Calculated properties

| compound | symmetry | case | method | remark | result | experimental value |
|---|---|---|---|---|---|---|
| SrCaAuSb | F-43m | - | DD-r²SCANH | - | theoretical VBM–CBM gap 0.85 eV | - |
| FeO2 | P42nm | +1.6% uniaxial strain along [100] | PBEsol | - | unit-cell edge length c 2.813 angstrom; mass per unit volume 5.617 g/cm^3; nearest-neighbor distance averaged over all atoms 1.829 angstrom; minimum distance from O to its nearest neighbors 1.829 angstrom; longest O bond length in the first coordination shell 1.863 angstrom; mean ε$_{trans}$ -0.720 % | - |
| WS2 | P63mc | - | HSE06 | - | theoretical VBM–CBM gap 0.00 eV | WS2 (layered hexagonal): band gap 1.35 eV (indirect, bulk) |
| Be$_4$CdS$_2$Se$_3$ | No. 160 | - | r²SCAN | - | V/N 18.1 Å³/atom | - |
| Cs2CdTe2 | Ibam | - | r²SCAN | - | E$_f$ -1.11 eV per atom | - |
| zirconium(III) nitride (ZrN) | No. 189 | - | HSE06 | without LO-TO splitting | highest phonon wavenumber at q = 0 (without LO–TO splitting) 711 1/cm | - |
| antimony dioxide (SbO$_2$) | No. 12 | - | r²SCAN+D3(BJ) | - | V/N 14.6 Å³/atom | SbO2 (Pna21): volume 12.81 Å³/atom (diffraction) |
| GaInAg$_2$Se$_4$ | No. 121 | - | SevenNet-l3i5 (machine-learned potential) | - | C$_{44}$ 17.89 GPa; Voigt-Reuss-Hill Poisson ratio ν$_{VRH}$ 0.365; longitudinal sound speed in the polycrystalline material 3.453 km/s; v$_t$ (polycrystal) 1.592 km/s; Θ$_D$ (elastic) 177.1 K | - |
| Cu$_5$Rh | No. 65 | [100], [001] shear strain component = +3.6% | PBEsol | - | lowest zone-centre optic mode frequency (negative when imaginary) 145.5 1/cm | - |
| V$_2$YLaO$_8$ | No. 82 | - | PBEsol | - | lowest zone-centre optic mode frequency (negative when imaginary) 114.8 1/cm; average high-frequency dielectric constant 5.030; orientationally averaged refractive index in the long-wavelength limit 2.243; extraordinary minus ordinary refractive index -0.085 | - |
| Zn$_3$MgSe$_2$Te$_2$ | No. 8 | - | r²SCAN | - | V/N 26.6 Å³/atom | - |
| BiSrO$_3$ | No. 148 | - | SevenNet-l3i5 (machine-learned potential) | - | V/N 16.3 Å³/atom | BiSrO3 (P21/c): volume 15.38 Å³/atom (diffraction) |